First-principles data

WMoSSe3 (P3m1)
functional: GFN1-xTB (tight binding)
volume per atom: 19 Å³ per atom

trigonal GeSi₂ (P3̄m1, #164)
functional: HSE06
calculated bandgap: 1.0 eV

monoclinic IrCS₄ (P2₁/c, #14), +1.5% [100] uniaxial strain
functional: PET-MAD-S 1.6 (machine-learned potential)
volume per atom: 18 Å³ per atom

trigonal BaCa₂Sb₂ (P3̄m1, #164)
functional: PBE
E_form: -1.1 eV per atom

Ni3Cu3Sn2 (Pmm2), at 2 GPa
functional: PBE
calculated bandgap: 0.0 eV

orthorhombic Fe₂Co₃Au₃ (Pmmm, #47), 4 GPa
functional: EAM (force field)
volume per atom: 13 Å³ per atom

monoclinic In₄GaAl₃N₈ (Cm, #8), (001) biaxial strain, ε = +0.5%
functional: PBE
reciprocal of the direction-averaged inverse hole effective mass: 0.384 m_0
strain energy: 0.509 meV/atom
average in-plane normal stress (+ tensile, − compressive): 1.330 GPa

CoCu (P-6m2)
functional: r2SCAN
DOS within ~0.2 eV of EF: 0.513 states/eV per atom
mean Fermi velocity ⟨vF⟩: 5.340 10⁵ m/s
spin polarization P close to the Fermi level: -44.48 %
largest on-site spin moment: 1.865 μ_B

monoclinic Cu₄ClI₃ (Cm, #8), +1.8% [001]/[010] shear strain
functional: PET-MAD-S 1.6 (machine-learned potential)
strain energy: 0.319 meV/atom
shear stress τ: 0.234 GPa

MgZnO2 (P4mm), -1.5% uniaxial strain along [001]
functional: HSE06@PBE
calculated lowest direct band-gap energy E_dir: 4.690 eV
experiment: MgZnO2 (alloy, P63mc): band gap 4.5 eV (film)

Hf3Ge3N8 (R-3m)
functional: PBEsol
E_form: -0.8 eV per atom

Mg2CuO3 (P-3m1)
functional: PBEsol
E_form: -2.0 eV per atom